Calculated properties

crystal, space group, theory, remark, formation energy [eV per atom], observed
Cd3PClI2, Pm, PET-MAD-S 1.6+D3(BJ) (machine-learned potential), -, -0.74, -
YHfPdCu, "F-43m, No. 216", optB88-vdW, -, -0.42, -
CaAgInSi2, "I-4m2, No. 119", rev-vdW-DF2, -, -0.16, -
VRh3, "P6_3/mmc, No. 194", optB88-vdW, -, -0.40, -
ScRhSe, "F-43m, No. 216", DFT-r2SCAN, -, -1.17, -
WSe2, P42/mnm, PET-OMat-S (machine-learned potential), -, -0.07, "WSe2 (P63/mmc): formation enthalpy = -185.3 kJ/mol, or -0.6402 eV/atom (298 K)"
AgGa3As2Se2, "P-4m2, No. 115", DFT (LDA), -, -0.34, -
KCdSb, "P6_3/mmc, No. 194", PET-OMat-S (machine-learned potential), -, -0.39, -
LiScIrP, "F-43m, No. 216", WC, -, -0.80, -
Hf4CuGaC2, "P-6m2, No. 187", optB86b-vdW, doubtful: it includes the strain energy of another functional's geometry, -0.66, -
LaAlSi2, P-3m1, SG4, -, -0.58, -
ordered GeS0.4Se0.6, "R-3m, No. 166", DFT-r2SCAN, -, -0.14, -